Computed values

r2SCAN meta-GGA predicts that hexagonal CsScS₂ in P6₃/mmc, hexagonal (at 6 GPa) has an average volume per atom of 23.5 Å3/atom.
r2SCAN meta-GGA gives tetragonal InGaAl₂N₄ in I4̄, tetragonal an average volume per atom of 11.8 Å3/atom.
r2SCAN+SOC gives trigonal In₅GaP₅As in P3m1, trigonal (+2% biaxial strain in the (11-20) plane) an average volume per atom of 25.9 Å3/atom.
PET-OMat-S (machine-learned potential) gives orthorhombic BaSrCaFeO₅ in Imm2, orthorhombic (at 4 GPa) an average volume per atom of 14.1 Å3/atom.
r2SCAN meta-GGA predicts that orthorhombic TaPd₂ in Cmcm, orthorhombic (remark: doubtful) has an average volume per atom of 15.8 Å3/atom. As measured, TaPd2 (Immm) has a volume of 15.36 Å³/atom (diffraction).
r2SCAN meta-GGA gives wurtzite-derived Mg₂PN₃ an average volume per atom of 10.7 Å3/atom. In experiments on it, the volume is 10.87 Å³/atom (diffraction).
HSE06 hybrid DFT predicts that BaWS4 in I41/amd has an average volume per atom of 32.7 Å3/atom.
r2SCAN meta-GGA predicts that tetragonal CuAu₂AsTe₄ in I4̄2m, tetragonal has an average volume per atom of 29.3 Å3/atom.